How well do first-principles methods describe Ag2PS3 (P21/c)?

Volume
- calculated, DFT-r2SCAN: 21.48 Å³/atom
- calculated, r²SCAN+rVV10: 20.61 Å³/atom
- expt.: 20.92 Å³/atom (diffraction)